Computed values

When La5TiSe4 (I4/m) is calculated with rMS-RPBEl (remark: doubtful: it includes the strain energy of another functional's geometry), the ΔH_f is -1.4 eV/atom. We ran optPBE-vdW on Ti6MoAl5 (Cmmm) and found that its ΔH_f is -0.3 eV/atom. We ran PBEsol+D3(BJ) on Hg2Zn2S3Te (P4mm) (remark: doubtful: it includes the strain energy of another functional's geometry) and found that its ΔH_f is -0.3 eV/atom. When SnGeSe2 (P4/mmm) is calculated with PET-OMAD-S (machine-learned potential), the ΔH_f is -0.3 eV/atom. When Zr3Co2Cu (Cmmm) is calculated with DFT-r2SCAN, the ΔH_f is -0.2 eV/atom. When CuSbTe (Pmn2_1) is calculated with DFT-PBEsol, the ΔH_f is 0.0 eV/atom. We ran DFT-PBEsol on Ti3CrAl2C2 (P3m1) and found that its ΔH_f is -0.6 eV/atom. We ran PBEsol+D3(BJ) on Te2BiAsCl2 (Cm) (remark: doubtful: it includes the strain energy of another functional's geometry) and found that its ΔH_f is -0.5 eV/atom. We ran DFT (LDA) on AgSnSb (P3m1) (remark: doubtful: it includes the strain energy of another functional's geometry) and found that its ΔH_f is 0.1 eV/atom. When Cu3BiSe4 (C2/m) is calculated with OFR2 (remark: doubtful: it includes the strain energy of another functional's geometry), the ΔH_f is -0.2 eV/atom. When SrAu3Ge (P4/nmm) is calculated with r²SCAN+rVV10+SOC (remark: doubtful: it includes the strain energy of another functional's geometry), the ΔH_f is -0.5 eV/atom. When InGaTe2 (P3m1) is calculated with DFT-r2SCAN (remark: doubtful: it includes the strain energy of another functional's geometry), the ΔH_f is -0.4 eV/atom. When Sc3CoAl3Ge2 (P-62m) is calculated with DFT (LDA) (remark: doubtful: it includes the strain energy of another functional's geometry), the ΔH_f is -0.8 eV/atom. When Ti8Mn3Ag (P4/mmm) is calculated with PET-OMat-S (machine-learned potential), the ΔH_f is -0.2 eV/atom. When Pb6Ge3Si5 (R3m) is calculated with mBEEF (remark: doubtful: it includes the strain energy of another functional's geometry), the ΔH_f is 0.3 eV/atom. When fct iron platinum is calculated with DFT-r2SCAN, the ΔH_f is -0.3 eV/atom. Measurements on FePt (P4/mmm) find a formation enthalpy of -45.9 kJ/mol (give or take 0.02).